{"formula": "cubic Cs3RbF4 (cesium rubidium fluoride)", "sg": "No. 221", "xc": "r²SCAN", "longitudinal wave speed cL in a polycrystal [km s⁻¹]": 3.052, "polycrystalline transverse sound velocity [km s⁻¹]": 1.585, "elastic Debye temperature θD [K]": 178.0}
{"formula": "trigonal In6As3Sb2P", "sg": "No. 157", "xc": "PET-OMAD-S+D3(BJ) (machine-learned potential)", "longitudinal wave speed cL in a polycrystal [km s⁻¹]": 3.837, "polycrystalline transverse sound velocity [km s⁻¹]": 1.962, "elastic Debye temperature θD [K]": 213.7}
{"formula": "orthorhombic Hf2SnGeO8", "sg": "No. 71", "xc": "GGA-PBE", "longitudinal wave speed cL in a polycrystal [km s⁻¹]": 6.467, "polycrystalline transverse sound velocity [km s⁻¹]": 3.553, "elastic Debye temperature θD [K]": 515.6}
{"formula": "half-Heusler ScPdSb", "xc": "MACE-MPA-0 (machine-learned potential)", "longitudinal wave speed cL in a polycrystal [km s⁻¹]": 4.512, "polycrystalline transverse sound velocity [km s⁻¹]": 2.239, "elastic Debye temperature θD [K]": 268.9}
{"formula": "monoclinic Ga5P2N2As", "sg": "No. 8", "xc": "PET-MAD-S 1.6 (machine-learned potential)", "longitudinal wave speed cL in a polycrystal [km s⁻¹]": 6.040, "polycrystalline transverse sound velocity [km s⁻¹]": 3.512, "elastic Debye temperature θD [K]": 454.7}
{"formula": "cubic Zn4Te3Se", "sg": "No. 215", "xc": "Stillinger-Weber (force field)", "longitudinal wave speed cL in a polycrystal [km s⁻¹]": 4.207, "polycrystalline transverse sound velocity [km s⁻¹]": 2.149, "elastic Debye temperature θD [K]": 239.3}
{"formula": "elemental silicon (Si)", "xc": "GFN1-xTB (tight binding)", "longitudinal wave speed cL in a polycrystal [km s⁻¹]": 8.319, "polycrystalline transverse sound velocity [km s⁻¹]": 4.712, "elastic Debye temperature θD [K]": 556.8, "experimental value": "longitudinal speed of sound 8.99 km/s (single crystal), transverse speed of sound 5.5 km/s, Debye temperature 625 K (diamond, mean value)"}
{"formula": "monoclinic NaLiGe2Si2N6", "sg": "No. 8", "xc": "GGA-PBE", "longitudinal wave speed cL in a polycrystal [km s⁻¹]": 8.402, "polycrystalline transverse sound velocity [km s⁻¹]": 4.914, "elastic Debye temperature θD [K]": 722.6}
{"formula": "indium monoantimonide (InSb)", "xc": "PET-OMat-S (machine-learned potential)", "longitudinal wave speed cL in a polycrystal [km s⁻¹]": 3.320, "polycrystalline transverse sound velocity [km s⁻¹]": 1.745, "elastic Debye temperature θD [K]": 175.1, "experimental value": "longitudinal speed of sound 3.8 km/s, transverse speed of sound 1.91 km/s (293 K), Debye temperature 200 K (zincblende, 0 K)"}
{"formula": "monoclinic AlGa3N2P2", "sg": "No. 6", "xc": "MACE-MPA-0 (machine-learned potential)", "longitudinal wave speed cL in a polycrystal [km s⁻¹]": 5.755, "polycrystalline transverse sound velocity [km s⁻¹]": 3.188, "elastic Debye temperature θD [K]": 424.0}
{"formula": "monoclinic Ga2Al4As2PSb3", "sg": "No. 6", "xc": "r2SCAN+D3(BJ)", "longitudinal wave speed cL in a polycrystal [km s⁻¹]": 5.222, "polycrystalline transverse sound velocity [km s⁻¹]": 2.998, "elastic Debye temperature θD [K]": 338.3}
{"formula": "monoclinic Al5InP2As3Sb", "sg": "No. 8", "xc": "PET-MAD-S 1.6 (machine-learned potential)", "longitudinal wave speed cL in a polycrystal [km s⁻¹]": 5.465, "polycrystalline transverse sound velocity [km s⁻¹]": 3.105, "elastic Debye temperature θD [K]": 356.6}
{"formula": "cubic BaZrO3", "sg": "Pm-3m", "xc": "optB88-vdW", "longitudinal wave speed cL in a polycrystal [km s⁻¹]": 6.861, "polycrystalline transverse sound velocity [km s⁻¹]": 3.998, "elastic Debye temperature θD [K]": 534.6, "experimental value": "Debye temperature 544 K (from elastic constants, ultrasonic pulse echo)"}
{"formula": "B1 potassium hydride", "xc": "PET-OMAD-S (machine-learned potential)", "longitudinal wave speed cL in a polycrystal [km s⁻¹]": 4.338, "polycrystalline transverse sound velocity [km s⁻¹]": 2.670, "elastic Debye temperature θD [K]": 312.9}
{"formula": "B1 aluminium nitride", "xc": "vdW-DF2", "longitudinal wave speed cL in a polycrystal [km s⁻¹]": 10.86, "polycrystalline transverse sound velocity [km s⁻¹]": 6.867, "elastic Debye temperature θD [K]": 1084, "experimental value": "AlN (P63mc): longitudinal speed of sound 10.4 km/s, Debye temperature 950 K; AlN (wurtzite, P63mc): transverse speed of sound 6333 m/s"}
{"formula": "cubic Ca3SiN", "sg": "No. 221", "xc": "PET-OMat-S (machine-learned potential)", "longitudinal wave speed cL in a polycrystal [km s⁻¹]": 6.668, "polycrystalline transverse sound velocity [km s⁻¹]": 4.044, "elastic Debye temperature θD [K]": 473.4}
{"formula": "villiaumite (sodium fluoride)", "xc": "GGA-PBEsol", "longitudinal wave speed cL in a polycrystal [km s⁻¹]": 5.750, "polycrystalline transverse sound velocity [km s⁻¹]": 3.386, "elastic Debye temperature θD [K]": 482.8, "experimental value": "longitudinal speed of sound 5.67 km/s (298 K), transverse speed of sound 3.33 km/s (isotropic speed), Debye temperature 492 K (cubic, single crystal)"}
{"formula": "Cu", "sg": "Fm-3m", "xc": "EAM (force field)", "longitudinal wave speed cL in a polycrystal [km s⁻¹]": 4.753, "polycrystalline transverse sound velocity [km s⁻¹]": 2.317, "elastic Debye temperature θD [K]": 340.3, "experimental value": "longitudinal speed of sound 4700 m/s (mean value), transverse speed of sound 2260 m/s (mean value), Debye temperature 343 K (compiled low-temperature limit)"}
{"formula": "orthorhombic Ti2CrN3 (titanium chromium nitride)", "sg": "No. 71", "xc": "GGA-PBEsol", "longitudinal wave speed cL in a polycrystal [km s⁻¹]": 9.528, "polycrystalline transverse sound velocity [km s⁻¹]": 5.540, "elastic Debye temperature θD [K]": 879.9}
{"formula": "C", "sg": "Fd-3m", "xc": "WC", "longitudinal wave speed cL in a polycrystal [km s⁻¹]": 17.95, "polycrystalline transverse sound velocity [km s⁻¹]": 12.14, "elastic Debye temperature θD [K]": 2202, "experimental value": "longitudinal speed of sound 18350 m/s (diamond, 293 K), transverse speed of sound 12.3 km/s (diamond, derived from measured elastic constants), Debye temperature 2230 K (diamond, limit as T approaches 0 K)"}
{"formula": "cubic HfZr3N4 (hafnium zirconium nitride)", "sg": "No. 221", "xc": "GGA-PBEsol", "longitudinal wave speed cL in a polycrystal [km s⁻¹]": 7.380, "polycrystalline transverse sound velocity [km s⁻¹]": 4.234, "elastic Debye temperature θD [K]": 617.1}
{"formula": "cubic mercury(II) telluride", "sg": "No. 216", "xc": "GGA-PBEsol", "longitudinal wave speed cL in a polycrystal [km s⁻¹]": 2.779, "polycrystalline transverse sound velocity [km s⁻¹]": 1.337, "elastic Debye temperature θD [K]": 137.4, "experimental value": "longitudinal speed of sound 2.76 km/s (298 K), Debye temperature 142 K (sphalerite, 0 K)"}
{"formula": "triclinic In2Ga3AlAs3P3", "sg": "No. 1", "xc": "PET-MAD-S 1.6+D3(BJ) (machine-learned potential)", "longitudinal wave speed cL in a polycrystal [km s⁻¹]": 5.054, "polycrystalline transverse sound velocity [km s⁻¹]": 2.858, "elastic Debye temperature θD [K]": 333.3}
{"formula": "zinc-blende SiGe", "sg": "F-43m", "xc": "GFN1-xTB (tight binding)", "longitudinal wave speed cL in a polycrystal [km s⁻¹]": 5.958, "polycrystalline transverse sound velocity [km s⁻¹]": 3.283, "elastic Debye temperature θD [K]": 382.3}